Computed values

PBEsol run on Sr₂GaMnO₅F (Pmmm, no. 47), shear strain of +3% between the [100] and [001] directions (remark: not the ground state) finished: magnetic moment per atom = 0.3 Bohr magnetons per atom
CHGNet 0.3.0+D3(BJ) (machine-learned potential) run on GaInO₃ (R3c, no. 161), biaxial ε∥ = -1.5%, (0001) plane finished: atomic volume = 11 Å3/atom; vs experimental value: unstrained GaInO3 (P63/mmc): volume = 11.42 Å³/atom (diffraction)
PBEsol run on mercurous tungstate (Hg₂WO₄) (C2/c, no. 15) finished: electron band mass = 0.54 m₀
PBE run on Mg5In3 (P3m1), on the lattice of Cd5In3 finished: DOS within ~0.2 eV of EF = 0.436 states/eV per atom
TASK run on ordered PbS₀.₅Se₀.₅ (P3m1, no. 156) finished: reciprocal of the direction-averaged inverse hole effective mass = 0.305 m₀
HSE06 run on ordered Sc₀.₂₅In₀.₂₅Al₀.₅N (I-4, no. 82), uniaxial [001] strain of -2.4% finished: theoretical bandgap energy = 3.8 eV
LDA run on MnP-type IrSi (Pnma) finished: density = 13.14 g/cm3, ⟨dNN⟩ = 2.406 angstrom, unit-cell edge length a = 5.521 angstrom, lattice constant b = 3.224 angstrom, unit-cell edge length c = 6.255 angstrom, average nearest-neighbor distance at the 10-coordinate Ir site = 2.643 angstrom; vs experimental value: density = 13.1 g/cm³, a = 5.558, b = 3.211, c = 6.273 Å (diffraction, on the paper's own axes)
GFN1-xTB (tight binding) run on Ga3PAs2 (Cc), +0.75% biaxial strain in the (010) plane finished: strain energy per atom = 0.942 meV/atom, half-trace of the in-plane stress tensor (compression negative) = 0.870 GPa
PBE+D3 run on K3TeF (Pm-3m), +1.2% biaxial strain in the (001) plane (remark: doubtful) finished: strain energy per atom = 1.230 meV/atom, half-trace of the in-plane stress tensor (compression negative) = 0.550 GPa
LDA run on CuHfN2 (P3m1) finished: atomic volume = 11 Å3/atom
PBEsol run on ordered Sn₀.₀₆₂₅Ge₀.₀₆₂₅Si₀.₈₇₅ (P-42m, no. 111) finished: theoretical bandgap energy = 0.2 eV
MS2 run on ordered Sn₀.₂Ge₀.₁Si₀.₇ (Imm2, no. 44) finished: theoretical bandgap energy = 0.2 eV